DFT results

| Compound | Symmetry | System | Method | Remark | Result | experiment |
|---|---|---|---|---|---|---|
| TeO2 | Fdd2 | +3% biaxial strain in the (001) plane | r²SCAN | - | strain-induced change in total energy 9.818 meV/atom; mean in-plane stress σ∥ (positive = tensile) 3.155 GPa | - |
| Co₂Fe₂MnSc | Imm2 | - | LDA | doubtful: it includes the strain energy of another functional's geometry | enthalpy of formation 0.00 eV/atom | - |
| BrCsO₄ | F-43m | - | r²SCAN | doubtful: two programs disagree under PBEsol; without LO-TO splitting | top zone-centre optical mode 864 1/cm | - |
| S₂Sc₂Te | P-3m1 | - | PBEsol | - | average electron effective mass 0.81 mₑ | - |
| Al₂Cs₂SSb₂ | C2/m | - | TM | - | enthalpy of formation -0.66 eV/atom | - |
| La2Y2O4TeSe | Amm2 | -1% biaxial strain in the (001) plane | HSE06 | - | calculated Eg 2.88 eV | - |
| InSb2S | P-1 | on the lattice of InSb2Se | PBEsol | without LO-TO splitting | top zone-centre optical mode 268 1/cm | - |
| ordered CdS₀.₂Se₀.₂Te₀.₆ | R3m | under uniaxial strain of -1.6% in the [0001] direction | DD-r²SCANH | - | calculated Eg 1.37 eV | - |
| CdNY₃ | Pmmm | - | PET-OMat-S (machine-learned potential) | - | bulk modulus K 61 GPa | - |
| SiGe | Pmma | at 3 GPa | SevenNet-l3i5 (machine-learned potential) | - | volume per atom 21.2 Å³ per atom | - |
| CaP₂Zn₂ | P-3m1 | under uniaxial strain of +4.5% in the [11-20] direction | optB88-vdW | - | strain-induced change in total energy 14.57 meV/atom; σ (uniaxial, tension positive) 5.034 GPa | - |
| LiBaAs | P63/mmc | - | revTPSS | - | calculated Eg 0.93 eV | - |
| As₂Cs₃Cu₃ | R-3m | - | r²SCAN | - | static k value 11.6 | - |
| C₃NNb₄ | Cmmm | - | MACE-MPA-0 (machine-learned potential) | - | volume per atom 11.3 Å³ per atom | - |
| Au₂MgSnSr | I-4m2 | - | SevenNet-0 (machine-learned potential) | - | enthalpy of formation -0.65 eV/atom | - |
| ordered W₀.₅Mo₀.₅PtAl₂ | Pmmm | - | r²SCAN | - | N(E) within ~0.2 eV of EF 0.590 states/eV per atom | - |
| Mg₅Sn₂Ti | C222 | with the lattice vectors of Mg₅TiAl₂ | HSE06 | - | total magnetic moment per atom 0.20 μB/atom | - |
| SrIn₂O₄ (strontium indate) | Pnma | -2% equibiaxial strain in (010) | PET-MAD-S 1.6+D3(BJ) (machine-learned potential) | - | volume per atom 12.8 Å³ per atom | unstrained SrIn2O4 (Pnma): volume = 13.10 Å³/atom (diffraction) |
| AlGa₂Pd₂Y | P-3m1 | - | HSE06 | doubtful: it includes the strain energy of another functional's geometry | enthalpy of formation -0.88 eV/atom | - |
| Cd₆HgSe₃Te₄ | R3m | - | r²SCAN | - | directional harmonic mean hole mass ⟨1/mh*⟩⁻¹ 0.179 mₑ | - |
| Zn2Sc6O | Fm-3m | - | HSE06 | - | Poisson's ratio (Hill) 0.217; polycrystalline longitudinal sound velocity 6.102 km/s; transverse acoustic velocity vT in polycrystalline form 3.668 km/s; Debye temperature from elastic constants 453.8 K | - |
| Ag₂CuO₆ScY₂ | C2 | - | HSE06 | doubtful: it includes the strain energy of another functional's geometry | mixing energy relative to Y₂ScCu₃O₆ and Y₂ScAg₃O₆ in the C2/m structure 13.33 meV/atom | - |
| Ba₂CuLiO₄ | P4/mmm | - | PBEsol+U | doubtful | average electron effective mass 1.36 mₑ | - |
| CsWBr₆ (cesium hexabromotungstate(V)) | R-3m | +1.5% equibiaxial strain in (0001) | LDA | - | calculated Eg 0.00 eV | - |
| K₂PbSTe | P2₁/m | applied [100]–[010] shear of +1.2% | PBEsol | without LO-TO splitting | top zone-centre optical mode 285 1/cm | - |
| Ag₃FO₄S | P-43m | under uniaxial strain of -2% in the [110] direction | HSE06 | - | calculated Eg 2.59 eV | - |
| CuF₆Sn | P-1 | under uniaxial strain of -4.5% in the [010] direction | r²SCAN | - | min. optical phonon freq. at Γ (imag. as negative) 118.1 1/cm | - |
| rhombohedral LaAlO3 | R-3c | +2.4% biaxial strain in the (10-10) plane, other dimensions held | r²SCAN | - | strain-induced change in total energy 16.41 meV/atom; mean in-plane stress σ∥ (positive = tensile) 10.25 GPa | - |
| La₂Te₃ (lanthanum(III) telluride) | R-3c | - | PBEsol | - | directionally averaged long-wavelength refractive index 2.897 | - |
| ScSb3Se4Te2 | Pm | - | r²SCAN+D3(BJ) | - | volume per atom 28.3 Å³ per atom | - |
| rhombohedral graphite (C) | R-3m | at 1 GPa | rev-vdW-DF2 | - | volume per atom 8.5 Å³ per atom | C (R-3m) at ambient pressure: volume = 8.74 Å³/atom (diffraction) |
| CaCu5-type Pt₅Sr | - | (10-10) in-plane biaxial strain of +2.4%, no out-of-plane cell relaxation | r²SCAN | without LO-TO splitting | top zone-centre optical mode 188 1/cm | - |